Computed values

formula	symmetry	case	theory	result	measured
Li2WF6	P-31m	P-31m order with 33% unlike pairs	r²SCAN	formation energy -2.3 eV per atom	-
Pd2In3	P-3m1	+2.4% biaxial strain in the (0001) plane	HSEsol	calculated band gap 0.0 eV	-
monoclinic LiBi4Nb3O14	C2/c, #15	-	r2SCAN+D3(BJ)	volume 13 Å³ per atom	volume 13.56 Å³/atom (293 K, diffraction)
NbPd2CoSi4	Pm	-	PET-OMat-S (machine-learned potential)	formation energy -0.4 eV per atom	-
tetragonal Zr4RuRh	P4/mmm, #123	-	LDA	density of states within about 0.2 eV of the Fermi level 0.828 states/eV per atom	-
monoclinic Hf2CoAl4	Cm, #8	-	LDA	density of states within about 0.2 eV of the Fermi level 0.648 states/eV per atom	-
antiperovskite Co4N	-	12 GPa	WC	volume 10 Å³ per atom	-
Mg6MnAs2	P-62m	-	PET-OMat-S (machine-learned potential)	volume 20 Å³ per atom	-